Simulation summary

Pd4Te5S3 (P3m1); DFT (LDA); density of states within about 0.4 eV of the Fermi level 0.460 states/eV per atom
Si2N2O (Cmc21), Sb substituting for O, 25% Sb; AM05; net spin moment of the cell 1 μB; largest spin moment on one atom 0.226 μB
Au4 Y2 Zn5 (Fmmm); DFT-r2SCAN; density of states within about 0.4 eV of the Fermi level 0.345 states/eV per atom
B1 Ir6 Zr2 (P4/mmm); DFT-r2SCAN; density of states within about 0.4 eV of the Fermi level 0.372 states/eV per atom
ordered Ge3.5Si2.5C (R3m); DFT-PBEsol; density of states within about 0.4 eV of the Fermi level 0.127 states/eV per atom; shear modulus (Hill average) 54.80 GPa; Young's modulus (Hill average) 136.6 GPa; elastic constant C11 153.1 GPa; elastic constant C12 54.39 GPa; elastic constant C13 45.51 GPa
W2Sn2TeS7 (P1); r2SCAN+rVV10; bulk modulus 34 GPa
Al1 Co1 Fe1 (P3m1), neutral Al-on-Co antisite defect (14-fold site), 36-atom cell; DFT-HSE06; density of states within about 0.4 eV of the Fermi level 0.249 states/eV per atom; spin polarisation near the Fermi level -1.81 %; net spin moment of the cell 45.18 μB; largest spin moment on one atom 3.124 μB
RbCl3 (P-1), (100) surface, 16.5 Å film; DFT-r2SCAN; electron affinity 4.58 eV
P1 W3 (C2), Te substitutional on P, 1 in 8; r2SCAN+SOC; density of states within about 0.4 eV of the Fermi level 0.591 states/eV per atom
TaNbO5 (C2), neutral Nb vacancy, 28-atom cell; GW (G₀W₀@r2SCAN); calculated widest gap near the Fermi level 3.717 eV; calculated gap between filled and empty levels 3.717 eV
ordered PtGe0.5Si0.5 (Pmma), (100) surface plane, 7.3 Å film; r2SCAN+rVV10; density of states within about 0.2 eV of the Fermi level 0.246 states/eV per atom
AgHS (Ama2), (110) surface, 6.5 Å film; DFT (LDA); electron affinity 3.34 eV
La1 Si1 Zn1 (P63/mmc); r2SCAN+rVV10; volume 22.3 Å³ per atom
Mg2 O3 Sr1 (Immm), (100) surface plane, 10.0 Å film; HISS+SOC (remark: doubtful: it includes the strain energy of another functional's geometry); surface energy 1.48 J/m²
ilmenite-type lithium metaniobate, La substitutional on Nb, 1 in 8; DFT-PBEsol; lattice constant a 5.338 Å; lattice constant c 14.25 Å; mean distance from the doped site to its 6 nearest neighbours 2.474 Å; change in volume per atom 4.023 %
Au1 Ca1 Ga1 Mg1 Zn1 (C2); DFT-PBEsol; volume 20.1 Å³ per atom
Ag1 Ni1 Sc2 (P4/mmm), neutral missing Sc atom, 32-atom cell; DFT-HSE06; density of states within about 0.4 eV of the Fermi level 0.530 states/eV per atom
Li3NbO4 (trilithium niobate) (I4/mmm), (100) surface plane, 6.1 Å film; HISS+SOC; electron affinity 3.72 eV
orthorhombic inverse perovskite Sr3SiO; DFT-r2SCAN; volume 25.8 Å³ per atom [experiment: volume = 25.54 Å³/atom (diffraction)]
Ge1 Ru2 Ta1 (I4/mmm), (100) surface plane, 4.1 Å film; r2SCAN+SOC; work function 4.35 eV
Mg2 O4 V1 (Fd-3m), Pt substitutional on Mg, 1 in 8; M06-SX; net spin moment of the cell 4 μB; largest spin moment on one atom 1.010 μB
As8 Be2 Cd2 Pb1 Sn3 (C2); DFT-HSE06; calculated band gap 0.27 eV
Ge2 La3 Ni2 (Immm), (100) surface plane, 4.3 Å film; DFT-r2SCAN; mean distance to the nearest neighbour 2.588 Å; distance between the film's outermost nuclei 2.383 Å; shortest distance between two atoms 2.285 Å
Cu1 S3 Sn1 Y1 (Ama2), Cd substitutional on Cu, 1 in 6; optB88-vdW (remark: doubtful: it includes the strain energy of another functional's geometry); substitution energy 1.45 eV